When Fe2Pt2Al (I4/mmm) is calculated with r²SCAN, the largest atomic magnetic moment is 3.04 μ_B, the magnetization is 0.00 T, the absolute DOS spin polarization at E_F is 0.0 % and the energy advantage of parallel spin alignment over the best alternative arrangement is -16 meV per magnetic atom.
We ran HSE on BaIn2Se4 (P4/nbm) and found that its theoretical bandgap is 2.5 eV. In experiments on BaIn2Se4 (Fddd), the band gap is 2.62 eV (single crystal, 11 K, optical energy gap).
When Sm5CuBi3 (P63/mcm) is calculated with a learned potential, the energy of the lowest competing structure found in a search relative to this crystal (both relaxed with a machine-learning potential, not DFT) is 0.0 meV/atom.
When orthorhombic silver indium selenide is calculated with r2SCAN+rVV10, the magnetic moment per atom is 0.0 Bohr magnetons per atom.
When Gd2Ni3B6 (Cmmm) is calculated with r²SCAN, the shear elastic modulus is 143 GPa and the tensile modulus is 344 GPa.
We ran r²SCAN on GdZnSi (I41md) and found that its magnetic moment per atom is 0.0 Bohr magnetons per atom.
When double perovskite Ca2MgOsO6 is calculated with r²SCAN, the magnetic moment per atom is 0.2 Bohr magnetons per atom.
When BaSrHg (I4mm) is calculated with r²SCAN, the ΔE_f is -0.4 eV atom⁻¹.
When CsK3Se (P63/mmc) is calculated with GGA-PBE, the theoretical bandgap is 0.0 eV.
When RbNaMn2N4 (R3) is calculated with r²SCAN, the magnetic moment per atom is 0.0 Bohr magnetons per atom.
When Rb2CuCoBr6 (I4/mmm) is calculated with r2SCAN+rVV10, the volume is 28 Å3/atom.
When Na2HfS3 (C2/m) is calculated with G0W0 from r2SCAN, the theoretical difference between the direct and fundamental G0W0 band gaps without excitonic effects is 0.14 eV.
When Nb2CBi MAX phase is calculated with r²SCAN, the volume is 17 Å3/atom.
We ran r²SCAN on K3VSnAs4 (P21) and found that its volume is 32 Å3/atom.
When ScMnCu (P4122) is calculated with r²SCAN, the largest atomic magnetic moment is 3.53 μ_B, the magnetization is 0.00 T, the absolute DOS spin polarization at E_F is 0.0 % and the energy advantage of parallel spin alignment over the best alternative arrangement is -169 meV per magnetic atom.
When Ti3MoC2Se2 (P21/m) is calculated with GGA-PBE, the magnetic moment per atom is 0.0 Bohr magnetons per atom.